{"compound": "(100) orthorhombic BaSrCdAs₂ surface", "space_group": "#36", "system": "9.0 Å thick", "method": "r2SCAN meta-GGA", "ionization energy [eV]": 3.71}
{"compound": "tetragonal calcium hydride iodide", "space_group": "#129", "system": "atomically thin sheet, 1L", "method": "DFT-LDA", "ionization energy [eV]": 6.69}
{"compound": "(100) monoclinic ordered CuIn₀.₅Ga₀.₅SeTe surface", "space_group": "#5", "system": "11.8 Å thick", "method": "r2SCAN meta-GGA", "ionization energy [eV]": 4.90}
{"compound": "PbCO2Cl", "space_group": "C2/m", "system": "(110) surface, 8.3 Å film", "method": "HSE06 hybrid DFT", "ionization energy [eV]": 7.52}
{"compound": "ordered HfS₁.₄Se₀.₆", "system": "atomically thin sheet", "method": "HSE06 hybrid DFT", "ionization energy [eV]": 6.59}
{"compound": "(100) tetragonal CsAlTe₂ surface", "space_group": "#140", "system": "4.5 Å thick", "method": "HSE06 hybrid DFT", "ionization energy [eV]": 5.47}
{"compound": "(010) orthorhombic K₂TlBr₃ surface", "space_group": "#71", "system": "9.8 Å thick", "method": "HSE06 hybrid DFT", "ionization energy [eV]": 6.21}
{"compound": "Na2ThAg2Se4", "space_group": "C2/m", "system": "(001) surface, 20.8 Å film", "method": "r2SCAN meta-GGA", "ionization energy [eV]": 4.06}
{"compound": "(110) brannerite UTi₂O₆ surface", "system": "3.4 Å thick", "method": "r2SCAN meta-GGA", "ionization energy [eV]": 4.68}
{"compound": "(112̄0) trigonal Hg₂ZnSe₃ surface", "space_group": "#156", "system": "6.3 Å thick", "method": "DFT (PBEsol)", "ionization energy [eV]": 5.44}
{"compound": "(001) tetragonal lanthanum vanadate surface", "space_group": "#88", "system": "5.9 Å thick", "method": "r2SCAN+SOC", "ionization energy [eV]": 7.12}
{"compound": "(100) tetragonal Cs₂SbOF₅ surface", "space_group": "#107", "system": "6.3 Å thick", "method": "HSE06 hybrid DFT", "ionization energy [eV]": 7.08}
{"compound": "(010) monoclinic AgBi₂O₃F surface", "space_group": "#11", "system": "7.1 Å thick", "method": "DFT-LDA", "ionization energy [eV]": 5.46}
{"compound": "cubic cesium hexachlororuthenate(IV)", "space_group": "#225", "system": "(110) slab, 10.7 Å thick", "method": "r2SCAN meta-GGA", "ionization energy [eV]": 5.95}
{"compound": "Pb4SSeTe2", "space_group": "Cm", "system": "(010) surface, 6.6 Å film", "method": "HSE06 hybrid DFT", "ionization energy [eV]": 4.78}
{"compound": "(010) monoclinic AgZnGaSe₃ surface", "space_group": "#8", "system": "10.0 Å thick", "method": "DFT (PBEsol)", "ionization energy [eV]": 5.52}
{"compound": "(010) orthorhombic MgHgZnS₃ surface", "space_group": "#44", "system": "4.0 Å thick", "method": "SG4", "ionization energy [eV]": 5.79}
{"compound": "rhombohedral zirconium disulfide", "space_group": "#166", "system": "atomically thin sheet, 1L", "method": "HISS", "ionization energy [eV]": 7.53, "experimental value": "ZrS2 (P-3m1): ionisation energy = 6.9 eV (single crystal, (001) face, photoemission threshold)"}
{"compound": "(101̄0) trigonal Cd₆SSe₅ surface", "space_group": "#157", "system": "19.2 Å thick", "method": "HSE12s", "ionization energy [eV]": 6.41}
{"compound": "(010) orthorhombic Pb₂CdSeTe₂ surface", "space_group": "#44", "system": "12.4 Å thick", "method": "MS-PBEl", "ionization energy [eV]": 4.28}
{"compound": "(010) orthorhombic ZnInNO surface", "space_group": "#26", "system": "11.6 Å thick", "method": "TM", "ionization energy [eV]": 5.39}
{"compound": "(010) orthorhombic Lu₂ZrO₅ surface", "space_group": "#63", "system": "10.9 Å thick", "method": "HISS+SOC", "ionization energy [eV]": 7.97}
{"compound": "InGaAl3Sb5", "space_group": "Cm", "system": "(010) surface, 8.8 Å film", "method": "DFT (PBEsol)", "ionization energy [eV]": 4.78}
{"compound": "YAlN2", "space_group": "Pna21", "system": "(010) surface, 10.5 Å film", "method": "r2SCAN meta-GGA", "ionization energy [eV]": 4.01}